Calculations on Mn2PtNi5 [P4/mmm] with PBEsol yield a total magnetic moment per atom of 1.16 μB/atom.
Calculations on Sn₂SbVO₆ [Pmm2] (same cell size and shape as Sn₂SbNbO₆) with PBE yield a total magnetic moment per atom of 0.06 μB/atom.
With PW91, we obtain for Pb₂TiNbO₆ [P4/mmm] (remark: doubtful) a total magnetic moment per atom of 0.00 μB/atom.
With PBEsol, we obtain for NiRu [Pm3̄m] (same cell size and shape as NiAl) a total magnetic moment per atom of 0.00 μB/atom.
Calculations on NiMn₂Se₄ [Fd3̄m] (under uniaxial strain of +1.5% in the [001] direction) with LDA (remark: doubtful) yield a total magnetic moment per atom of 0.82 μB/atom.
Calculations on Zn₂Mn₃SbO₈ [P6₃mc] with PBE+U yield a total magnetic moment per atom of 0.00 μB/atom.
With r2SCAN, we obtain for NbVMn [Imma] (remark: doubtful) a total magnetic moment per atom of 0.32 μB/atom.
With PBE+U, we obtain for Zn₄V₂O₉ [P3̄c1] a total magnetic moment per atom of 0.00 μB/atom.
As measured, LaFeO3 (orthorhombic perovskite, Pnma) has a saturation moment per atom of 0.0088 μB (single crystal, in a saturating field, weak ferromagnetic moment of canted antiferromagnet). Calculations on lanthanum orthoferrite (LaFeO₃) [R3̄c] (input structure in space group R3c) with revPBE yield a total magnetic moment per atom of 0.60 μB/atom.
With rev-vdW-DF2, we obtain for CrRuCl3Br3 [R3] a total magnetic moment per atom of 0.25 μB/atom.
Calculations on HgCr₂Al₂O₇ [C2/c] with r2SCAN yield a total magnetic moment per atom of 0.50 μB/atom.
Calculations on IrCo₅ [Amm2] (at 6 GPa) with LDA yield a total magnetic moment per atom of 1.34 μB/atom.
As measured, unstrained BaFeO3 (cubic perovskite, Pm-3m) has a saturation moment per atom of 0.7 μB (powder, in a saturating field, magnetisation). Calculations on cubic BaFeO3 [Pm-3m] (-1% biaxial strain in the (001) plane) with r2SCAN yield a total magnetic moment per atom of 0.79 μB/atom.
Calculations on CoNiCuSn [P2₁/m] with LDA yield a total magnetic moment per atom of 0.26 μB/atom.
Calculations on ReMn5Pt2 [P4/mmm] with LDA yield a total magnetic moment per atom of 0.34 μB/atom.
With rev-vdW-DF2, we obtain for VMoTe4 [P-6m2] a total magnetic moment per atom of 0.14 μB/atom.
Calculations on Ti₃VO₈ [Cm] (-1.5% (001) biaxial strain) with PBE yield a total magnetic moment per atom of 0.08 μB/atom.
Calculations on W₃VS₇Se [P3m1] (+1.2% (0001) biaxial strain) with LDA yield a total magnetic moment per atom of 0.04 μB/atom.
Calculations on a 2D slab of manganese chloride (MnCl₂) with rVV10 (remark: not the ground state) yield a total magnetic moment per atom of 1.67 μB/atom.
With PBEsol, we obtain for MnFe₂Pt₄Co₅ [Pmmm] a total magnetic moment per atom of 1.48 μB/atom.
With PBE, we obtain for Fe₃Ag₃Se₄ [Cm] a total magnetic moment per atom of 1.00 μB/atom.
With LDA, we obtain for FeCoNiAl [P4mm] (under +1.5% shear between [100] and [001]) a total magnetic moment per atom of 1.13 μB/atom.
With WC, we obtain for WVS₄ [P6̄m2] a total magnetic moment per atom of 0.09 μB/atom.
Calculations on Eu₂FeGa₈ [P4/mmm] with PBE+U yield a total magnetic moment per atom of 1.18 μB/atom.
Calculations on NiPt₆Ga [P4/mmm] with WC yield a total magnetic moment per atom of 0.00 μB/atom.
With PBE, we obtain for AuMnSb [F4̄3m] (remark: not the ground state) a total magnetic moment per atom of 1.55 μB/atom.
Calculations on Fe2Pd4GeSi [P4/mmm] with LDA (remark: not the ground state) yield a total magnetic moment per atom of 0.68 μB/atom.
With WC, we obtain for Fe₃Co₃Cd₂C₂ [P4mm] a total magnetic moment per atom of 0.54 μB/atom.
With AM05, we obtain for ThFe2 [Fd-3m] (on the lattice of ThOs2) a total magnetic moment per atom of 1.13 μB/atom.
With LDA, we obtain for FePtNi6 [Fm-3m] a total magnetic moment per atom of 0.85 μB/atom.
Calculations on nickel titanium (TiNi) [Pm3̄m] (same cell size and shape as TiPt) with LDA yield a total magnetic moment per atom of 0.00 μB/atom.
Calculations on Ba3NiGe5O14 [P321] with PBE+U yield a total magnetic moment per atom of 0.09 μB/atom.